| Compound | Symmetry | Case | Theory | Remark | Atomic volume [Å³ per atom] | expt. |
|---|---|---|---|---|---|---|
| L12 ScIr$_3$ | - | - | DFT (LDA) | - | 14.6 | - |
| La4S2TeSeH4 | C2/m | - | SevenNet-0 (machine-learned potential) | - | 19.6 | - |
| Sr$_2$TaNbO$_7$ | Cm, #8 | -4.5% biaxial strain parallel to (001) | SevenNet-l3i5 (machine-learned potential) | - | 17.8 | - |
| TiFeTe | F-43m, #216 | - | DFT (LDA) | - | 16.0 | - |
| TiSi2-type RuAl$_2$ | - | P = 2 GPa | DFT-PBEsol | - | 13.6 | - |
| InAl$_3$P$_3$As | Pmm2, #25 | +0.75% biaxial strain parallel to (001) | DFT (LDA) | - | 21.9 | - |
| AgCOBr | Pmn2$_1$, #31 | - | r2SCAN+D3(BJ)+SOC | - | 22.0 | - |
| rhombohedral aluminium carbide | R-3m, #166 | +1% biaxial strain parallel to (10-10) | DFT-r2SCAN | - | 11.6 | unstrained Al4C3 (R-3m): volume 11.42 Å³/atom (diffraction) |
| anticotunnite disodium sulfide | - | - | DFT-r2SCAN | - | 21.1 | Na2S (Fm-3m): volume 23.39 Å³/atom (diffraction) |
| Pt6SiGe3 | C2/m | +1.6% uniaxial strain along [100] | PET-OMAD-S (machine-learned potential) | - | 15.6 | - |
| ZrTa$_2$CN$_2$ | I4mm, #107 | - | PET-MAD-S 1.6 (machine-learned potential) | - | 11.4 | - |
| Si3C | P3m1 | at 5 GPa | DFT-r2SCAN | - | 14.1 | - |
| NiCu$_2$Zn | Fm-3m, #225 | - | PET-OMat-S (machine-learned potential) | - | 12.0 | NiCu2Zn (P4/mmm): volume 12.01 Å³/atom (diffraction) |
| MgZn$_3$S$_2$Se$_2$ | R3m, #160 | - | DFT-PBEsol | - | 17.5 | - |
| In3AsO4 | P63 | - | SevenNet-0 (machine-learned potential) | - | 21.7 | - |
| PtNiAgAl$_3$ | P4mm, #99 | - | DFT (LDA) | - | 13.7 | - |
| Ba$_2$SrLa$_3$Ca$_6$ | I4mm, #107 | +3% biaxial strain parallel to (110) | optB88-vdW | doubtful: it relaxed to a cell whose proportions differ from the given one's by over 8% | 42.5 | - |
| L12 TiPd3 | Pm-3m | - | DFT-r2SCAN | - | 14.8 | volume 13.94 Å³/atom (diffraction) |
| La$_2$PtCu | Amm2, #38 | -2.4% biaxial strain parallel to (100) | DFT-r2SCAN | - | 24.8 | - |
| In$_5$N$_4$P | R3m, #160 | uniaxial [0001] strain of -0.75% | PET-OMat-S (machine-learned potential) | - | 17.8 | - |
| CrPt$_2$ | Immm, #71 | - | PET-OMat-S (machine-learned potential) | not the ground state | 14.5 | - |
| Hf$_2$ScN | P6$_3$/mmc, #194 | uniaxial [11-20] strain of +2.4% | DFT-HSE06 | - | 18.0 | - |
| beta-cristobalite SiO2 | I-42d | - | PET-OMAD-S (machine-learned potential) | - | 15.3 | SiO2 (P3121): volume 12.58 Å³/atom (diffraction) |
| Zr4HfRu | P4/mmm | - | TM | - | 20.7 | - |
| Cs$_2$AgRhCl$_6$ | P-3m1, #164 | +2% biaxial strain parallel to (10-10) | DFT-r2SCAN | - | 30.5 | - |
| Ba2Sr2AsSbCl2 | P2/m | - | r2SCAN+D3(BJ)-ATM | - | 35.6 | - |
| ZnY$_2$Sc | P4/mmm, #123 | - | DFT-HSE06 | - | 26.5 | - |
| Li4ZnN2 | R-3m | - | DFT-PBEsol | - | 10.2 | - |
| delafossite copper indium oxide | R-3m, #166 | uniaxial [11-20] strain of +1.5% | DFT-HSE06 | - | 13.8 | unstrained CuInO2 (R-3m): volume 13.60 Å³/atom (diffraction) |
| LaAuGa$_6$ | P4/mmm, #123 | - | PET-OMAD-S (machine-learned potential) | - | 19.4 | - |
| SnHg$_3$S$_4$ | P-43m, #215 | - | HSE12 | - | 27.7 | - |
| vanadium aluminum carbide MAX phase | P6$_3$/mmc, #194 | - | DFT (LDA) | - | 11.5 | - |